Calculated properties

tetragonal cadmium ferrite (space group I41/amd), biaxially strained by -2% in the (001) plane
functional: DFT (PBEsol)
net magnetic moment μ: 0.00 μB/atom

tetragonal Hg3 S2 Se1 (space group I-4m2)
functional: Stillinger-Weber (force field)
c44: 26.85 GPa
ν (Hill average): 0.341
aggregate compressional wave velocity VP: 3.407 km/s
polycrystalline shear wave velocity: 1.675 km/s
θD from elastic constants: 188.8 K

monoclinic As1 Bi1 Pb2 S6 (space group C2/m)
functional: r2SCAN+rVV10
remark: doubtful: it includes the strain energy of another functional's geometry
formation enthalpy: -0.26 eV/atom

monoclinic Br1 Cl2 P1 Sc2 (space group P2/m)
functional: r2SCAN+rVV10
volume per atom: 28.7 Å^3/atom

monoclinic ordered Sn0.25Ge0.75Te (space group C2/m), uniaxial strain ε = -3.6% along [100]
functional: TASK
calculated band gap Eg: 0.00 eV

SnPb3Se4 (space group Pm-3m)
functional: DFT-LDA
remark: without LO-TO splitting
maximum zone-center phonon frequency (no LO-TO splitting): 102 1/cm

orthorhombic ordered Ga0.2Al0.8Sb (space group Imm2), biaxially strained by -1.5% in the (010) plane
functional: DFT (PBEsol)
strain energy Es: 4.556 meV atom⁻¹
mean in-plane stress σ∥ (positive = tensile): -1.660 GPa

orthorhombic Li1 Na5 S6 (space group Amm2), pressure: 0.5 GPa
functional: WC
calculated band gap Eg: 0.64 eV

hexagonal boron nitride (space group P-6m2)
functional: non-SCC DFTB+LJ (tight binding)
calculated band gap Eg: 3.93 eV
experimental value: optical gap = 6.04 eV (deep-UV cryogenic micro-photoluminescence of the exciton)

CdHgTe2 (space group P3m1), -1% biaxial strain in the (0001) plane
functional: DFT (PBEsol)
minimum optical phonon frequency ω_min at the Γ point (imaginary modes negative): 22.06 1/cm

YIn2GaN4 (space group I4/mmm)
functional: MACE-MPA-0 (machine-learned potential)
remark: without LO-TO splitting
maximum zone-center phonon frequency (no LO-TO splitting): 523 1/cm

Nb2W2S5TeSe2 (space group Pm)
functional: PBE+D3(BJ)
volume per atom: 19.6 Å^3/atom

cadmium telluride, uniaxial strain ε = -1% along [111]
functional: PBE+D3(BJ)
remark: without LO-TO splitting
maximum zone-center phonon frequency (no LO-TO splitting): 145 1/cm
experimental value: unstrained CdTe (F-43m): highest zone-centre phonon = 141 cm⁻¹ (Raman scattering)

trigonal magnesium silicon nitride (space group P3m1)
functional: HSEsol
calculated band gap Eg: 2.85 eV
experimental value: MgSiN2 (wurtzite-type superstructure, orthorhombic, Pna21): band gap = 5.6 eV (powder, X-ray absorption and emission spectroscopy)

Ba3ZrTi2O9 (space group P-3m1)
functional: PW91
volume per atom: 13.8 Å^3/atom

trigonal Al1 Ga3 N3 Sb1 (space group P3m1)
functional: DFT-LDA
mass per unit volume: 5.712 g/cm^3
mean NN distance: 2.012 angstrom
unit-cell parameter a: 3.116 angstrom
unit cell dimension c: 13.83 angstrom
mean distance between the antimony site and the 4 closest atoms: 3.009 angstrom